Simulation summary

At the HSE level, a neutral vacancy on the Bi sublattice in BiSbO4 (space group #65) (24-atom cell) shows a computed largest gap near EF of 1.420 eV and a computed HOMO-LUMO energy gap ΔEHL of 0.000 eV.
Experimentally, bulk MnCo2Si (full-Heusler, Fm-3m) has a band gap of 0 eV (metallic, no gap). At the DFT-LDA level, a (110) slab of full-Heusler MnCo2Si (7.8 Å film) shows a computed band gap of 0.00 eV.
At the GGA-PBEsol level, Sn substituting for P in KTiPBr2 (space group P-6m2) (1 in 7) shows a density of states within about 0.4 eV of the Fermi energy of 0.201 states/eV per atom.
According to MACE-MPA-0 (machine-learned potential), a neutral vacancy on the Zn sublattice in ZnSb2O6 (space group #136) (36-atom cell, from the pure elements) has an E_form of 5.90 eV.
Measurements on WTe2 (1T' monolayer, Pmn21) find a band gap of 0.06 eV (monolayer, film, doped, ARPES). At the DFT-LDA level, a sheet of WTe2 (space group Pmn21) (1 layer) shows a computed band gap of 0.00 eV.
At the LAK level, a neutral In-on-Ga antisite (site 2 of 3) in InGa3Al2P6 (space group P3m1) (36-atom cell) shows a computed largest gap near EF of 1.815 eV and a computed HOMO-LUMO energy gap ΔEHL of 1.815 eV.
According to TPSS, NbHf2CN2 (space group #156) has a density of states within about 0.4 eV of the Fermi energy of 0.291 states/eV per atom.
At the HSE06@PBE level, Lu4S5O (space group C2) shows a computed band gap of 3.48 eV.